According to r2SCAN+D3(BJ), a 2D form of GaTe has an average in-plane Young's modulus of the sheet of 65.56 N/m. At the RPBE level, Mg4SSe3 (space group R3m) shows a heat of formation of -1.29 eV per atom. At the revPBE level, half-Heusler MnNiSb shows an average volume per atom of 17.8 Å³ per atom. Experiment gives it a volume of 17.35 Å³/atom (diffraction). According to PBE, trigonal CdMnSeTe (space group #156) has a heat of formation of -0.35 eV per atom.